First-principles data

formula & symmetry & case & functional & remark & result & expt. \\
\hline
dolomite CaMg(CO3)2 & R-3 & element: C & an NMR calculation (GIPAW in r2SCAN-L) & - & ¹³C CSA span Ω 67.6 ppm & - \\
Cd₅TeS₄ & I-4 & temperature: 600, bands: hse06, carriers: electrons, doping: 19 & AMSET without the carriers' screening of phonons (r2SCAN's bands fitted to HSE06's, with spin-orbit coupling) & - & n-type Seebeck coefficient S (10¹⁹ cm⁻³, 600 K, AMSET) -165 μV K⁻¹; n-type PF_max at 600 K calculated with AMSET 3.6 μW/(cm K²); maximum n-type power factor along the best axis at 600 K (AMSET) 3.6 μW/(cm K²); n-type power factor anisotropy at 600 K (AMSET, best-axis peak over worst-axis value at the same doping) 1.0; peak n-type ZT at 600 K with an assumed lattice thermal conductivity 0.18 & - \\
Nd₂CoN₃ & Immm & j: 0.2, double counting: fixed, bands: r2scan, kelvin: 600 & r2SCAN+DMFT at 600 K with J = 0.2 eV and a fixed double counting, paramagnetic, with an assumed rate for phonons & with mostly assumed scattering & paramagnetic ρ_DMFT(600 K) 95 μΩ·cm; paramagnetic DMFT Seebeck coefficient at 600 K 12.1 μV K⁻¹ & - \\
K2SiAs2 & Ibam & (010) surface & r²SCAN & - & valence band maximum below the vacuum level 2.66 eV & - \\
Mg₇Pd₂Ga₂ & C2/m & - & r²SCAN & - & crystal density 4.29 g/cm3; energy relative to the most stable decomposition products 5 meV/atom; crystal binding energy relative to isolated atoms 2.73 eV/atom; density of states at the Fermi level 0.29 per eV per atom & - \\
AgSnF₆ & P-1 & - & Boltzmann equation in the hybrid HSE06 & - & off-diagonal share of the lattice thermal conductivity at room temperature in an HSE06 BTE calculation 18.53 %; mode-averaged phonon linewidth normalized by frequency at room temperature with the HSE06 hybrid functional 6.2 % & - \\
Ti₅GaSb₃ & P6₃/mcm & - & the Boltzmann equation for a metal (on r2SCAN's electron-phonon coupling, with PBEsol's spin-orbit correction) & - & electron MFP at room temperature (r²SCAN, incl. SOC correction if any) 4.7 nm; ρph(300 K) from r2SCAN with any SOC correction 80.44 μΩ·cm; r2SCAN square-wire resistivity ρ (w = 8 nm, T = 300 K, any SOC correction included) 100.4 μΩ·cm; Drude transport lifetime τtr at room temperature 18.0 fs; ρ_max/ρ_min over directions (r2SCAN, SOC-corrected where applicable) 1.21; lowest principal value of ρe-ph at room temperature from r2SCAN with any correction for spin-orbit interaction 71.15 μΩ·cm & - \\
Fe₄Ge & I4/m & - & r²SCAN & - & crystal density 8.09 g/cm3; energy relative to the most stable decomposition products 36 meV/atom; crystal binding energy relative to isolated atoms 4.54 eV/atom; density of states at the Fermi level 0.54 per eV per atom & - \\
Si(CN₂)₂ & Pn-3m & - & r²SCAN & - & net spin moment 0.00 Bohr magnetons per atom & - \\
CaMg3O4 & Pm-3m & - & r²SCAN & - & V/N 10.7 A^3/atom & - \\
GdGa & Cmcm & - & r²SCAN & - & crystal density 7.72 g/cm3; energy relative to the most stable decomposition products -36 meV/atom; crystal binding energy relative to isolated atoms 4.13 eV/atom; density of states at the Fermi level 0.65 per eV per atom & - \\
Y2GeAs & R-3m & - & r2SCAN+rVV10 & - & crystal density 5.46 g/cm3; energy relative to the most stable decomposition products 119 meV/atom; crystal binding energy relative to isolated atoms 5.25 eV/atom; density of states at the Fermi level 0.47 per eV per atom & - \\
Ba₂Ni₅Si₄ & C2/m & - & r²SCAN & - & logarithmic moment ω_log of the Eliashberg spectral function at the r2SCAN level 7.5 meV; intrinsic London penetration depth calculated with r²SCAN 82 nm; clean-limit coherence length (r2SCAN) 284 nm; spread of SC gap Δ(k) over the FS, r2SCAN 107 %; λ⟨ω²⟩ (r2SCAN) 146 meV² & - \\
AgCuGa₂Te₂S₂(20-1) & C2 & - & r2SCAN+rVV10 & - & surface energy 0.42 J/m^2 & - \\
Li₂Ni₂GaAlO₆ & C2 & - & r2SCAN+U & - & maximum local magnetic moment 1.68 Bohr magnetons; μ_0M_s 0.00 T; energy advantage of parallel spin alignment over the best alternative arrangement -42 meV per magnetic atom & - \\
B20 NiSi & P213 & - & r²SCAN & - & crystal density 6.49 g/cm3; energy relative to the most stable decomposition products 108 meV/atom; crystal binding energy relative to isolated atoms 5.01 eV/atom; density of states at the Fermi level 0.31 per eV per atom & NiSi (orthorhombic, Pnma): density = 5.97 g/cm³ (calculated from X-ray lattice constants) \\
Mg2Zn3SeS4 & Cm & - & r²SCAN & - & crystal density 3.50 g/cm3; energy relative to the most stable decomposition products 22 meV/atom; crystal binding energy relative to isolated atoms 3.43 eV/atom & - \\
LiFeGe₂O₆ & C2/c & - & r2SCAN+U & - & lowest zone-center optical phonon frequency 86 cm⁻¹ & - \\
SiP₂O₇ & P6₃/m & - & r²SCAN & - & crystal density 2.89 g/cm3; energy relative to the most stable decomposition products 6 meV/atom; crystal binding energy relative to isolated atoms 5.63 eV/atom & SiP2O7 (AIII, monoclinic, P21/c): density = 3.046 g/cm³ (single crystal, X-ray density, X-ray diffraction) \\
LiSrBS₃ & Pnma & - & r²SCAN & - & V/N 20.3 A^3/atom & volume = 20.16 Å³/atom (diffraction) \\
perovskite ScRhO₃ & - & - & r²SCAN & - & crystal density 6.27 g/cm3; energy relative to the most stable decomposition products 22 meV/atom; crystal binding energy relative to isolated atoms 5.95 eV/atom & - \\
YIrO₄ & P2₁/c & - & r2SCAN+DMFT at 600 K with no U on the anions, paramagnetic, from the conductivity under 0.5 eV & as a metal, which may be false & plasma energy from the DMFT conductivity integrated up to 0.5 eV 2.44 eV & - \\
delafossite AgGaO₂ & R-3m & - & an optimally tuned hybrid (PBE-based) & - & tuned short-range Hartree–Fock exchange fraction 32.2 %; spread Ω of the Wannier function used in the optimal tuning 1.01 Å² & - \\
V₂GaC & P6₃/mmc & - & r²SCAN & - & signed spin polarisation of the current (majority +, minority −) 0.00 %; ωp,min over all directions 2.84 eV; maximum directional plasma frequency ωp,max 4.48 eV; ρ × λ 11.8 10⁻¹⁶ Ω m²; product of bulk resistivity and mean free path along the most favourable axis 10.0 10⁻¹⁶ Ω m²; ρλ along the worst axis 18.7 10⁻¹⁶ Ω m² & - \\